Computed values

Formula & Symmetry & Case & Method & Remark & Result & expt. \\
\hline
MnCuCo4Sn2 & P4/mmm & +1.5% biaxial strain in the (001) plane & PBEsol+SOC & - & theoretical band gap E_g 0.00 eV & - \\
Ag2CdSnSSe3 & Amm2 & - & DFT-r2SCAN & - & density of states within about 0.4 eV of the Fermi energy 0.272 states/eV per atom; energy relative to the Cm ordering 61.77 meV per atom & - \\
Pb4SnS4Te & I4mm & -0.5% uniaxial strain along [100] & DFT-HSE06 & - & theoretical band gap E_g 0.83 eV & - \\
Ga4NPAs2 & C2 & - & PET-OMAD-S (machine-learned potential) & - & E_form -0.23 eV atom⁻¹ & - \\
intermetallic NbMoIr2Co4 & Amm2 & - & SevenNet-0 (machine-learned potential) & - & E_form -0.21 eV atom⁻¹ & - \\
tetrafluorosilane & C2/c & - & HSE06+D3 & doubtful: two programs disagree under rVV10 & mean atomic volume 15.1 Å³ per atom & SiF4 (I-43m): volume 15.83 Å³/atom (diffraction) \\
lithium gold chloride (Li3AuCl4) & R3m & - & DFT-r2SCAN & doubtful & m_h* (harmonic average over directions) 4.604 m₀ & - \\
lead ruthenium tantalum oxide (Pb2RuTaO6) & P4/mmm & - & SevenNet-0 (machine-learned potential) & - & mean atomic volume 13.3 Å³ per atom & - \\
intermetallic Ag2InBi3 & Amm2 & +0.5% biaxial strain in the (001) plane & DFT-PBEsol & - & density of states within about 0.2 eV of the Fermi energy 0.423 states/eV per atom; ΔE vs. the undeformed cell 0.254 meV per atom; average in-plane stress (σ_xx + σ_yy)/2 (tensile > 0) 0.330 GPa & - \\
Ag2FeCuP2O8 & P-4 & +3% uniaxial strain along [001] & DFT-r2SCAN & - & mean atomic volume 13.5 Å³ per atom & - \\
Mg2Ni3Si & R-3m & - & DFT-r2SCAN & - & mean atomic volume 12.9 Å³ per atom & - \\
sodium calcium scandium fluoride (NaCaScF6) & P3 & - & DFT-PBEsol & doubtful & m_h* (harmonic average over directions) 4.734 m₀ & - \\
ScInTe2 & P-3m1 & - & WC & - & E_form -0.85 eV atom⁻¹ & - \\
intermetallic Y4FeRuCo2 & Pm & - & DFT-PBEsol & - & cell length a 5.430 Å; cell length b 3.887 Å; c lattice constant 7.976 Å; crystal density 6.490 g cm⁻³; mean nearest-neighbour (NN) spacing 2.545 Å; angle β between the conventional lattice vectors a and c 106.6 deg & - \\
TiSi3O8 & P2/m & +1.5% biaxial strain in the (001) plane & optB88-vdW & - & mean atomic volume 8.8 Å³ per atom & - \\
AuCu3-type LuPd3 & - & - & PET-OMAD-S (machine-learned potential) & - & mean atomic volume 16.3 Å³ per atom & volume 16.43 Å³/atom (diffraction) \\